Simulation summary

mBEEF gives orthorhombic RuCo4Ni3 [Pmmm, #47] a magnetic moment of 1.3 μB per atom.

GGA-PBEsol predicts that BaRhAsO6 [P-31c] has a magnetic moment of 0.2 μB per atom.

WC predicts that tetragonal Cs2IrBr5 [P4/mmm, #123] has a magnetic moment of 0.0 μB per atom.

rMS-RPBEl gives tetragonal Mn2FeSi [P4/mmm, #123] a magnetic moment of 1.5 μB per atom.

SOGGA gives L10 CoPt [P4/mmm] (spins 120° spiral) a magnetic moment of 0.0 μB per atom. In the lab, CoPt (P4/mmm) shows a net moment of 1.2 μB/atom.

HSE12s predicts that gamma-MnS [P63mc] (at 3 GPa) (remark: not the ground state) has a magnetic moment of 2.5 μB per atom.

HSE predicts that rhombohedral Sc2FeCo3 [R-3m, #166] (biaxially strained by +1.6% in the (0001) plane) has a magnetic moment of 0.9 μB per atom.

LDA+U gives Cs2Li4ReO6 [P-3m1] a magnetic moment of 0.1 μB per atom.

HSE03 gives tetragonal MnFe2PtPd2 [P4mm, #99] (at the lattice parameters of MnFe2PtNi2) a magnetic moment of 0.0 μB per atom.

rev-vdW-DF2+SOC predicts that trigonal VPt2SSe5 [P3m1, #156] has a magnetic moment of 0.1 μB per atom.

HSE gives Ti3Se4 [C2/m] (+3.6% shear strain between [010] and [001]) (remark: doubtful) a magnetic moment of 0.1 μB per atom.

HSE predicts that hexagonal RhCo3 [P-6m2, #187] (at the lattice parameters of FeCo3) has a magnetic moment of 1.6 μB per atom.